Calculated properties

At the MACE-MPA-0 (machine-learned potential) level, L12-ordered AuFe3 shows a compression modulus of 164 GPa.

According to PET-OMat-S+D3(BJ) (machine-learned potential), zinc silicon nitride (ZnSiN2) (R3m) has a modulus of rigidity (Hill average) of 92.18 GPa, a Hill Young's modulus EH of 235.2 GPa, an elastic modulus C11 of 318.8 GPa, an elastic modulus C12 of 108.6 GPa, an elastic modulus C13 of 88.33 GPa and an elastic modulus C33 of 365.9 GPa.

According to MACE-MPA-0 (machine-learned potential), Zn2Cd2S3Se (P3m1) has a compression modulus of 55 GPa.

At the WC level, CuPt-ordered GaInP2 (R3m) (+1.5% uniaxial strain along [0001]) shows a hole conductivity effective mass (directional harmonic mean) of 0.147 m_e.

Experimentally, unstrained KNbO3 (P4mm) has a volume of 12.98 Å³/atom (diffraction). According to DFT (PBE), KNbO3 (Pm-3m) (+2.4% uniaxial strain along [111]) has a volume per atom of 13.1 Å³ per atom.

According to PBE+D3(BJ), Al4AsP3 (P-43m) has a lowest optical-branch frequency at the BZ center (negative for an imaginary mode) of 118.1 cm-1.

At the PET-OMAD-S (machine-learned potential) level, PdPt3Si4 (Pm) shows a heat of formation of -0.71 eV per atom.

At the DFT (PBE) level, SnGe (Pmma) shows a compression modulus of 45 GPa.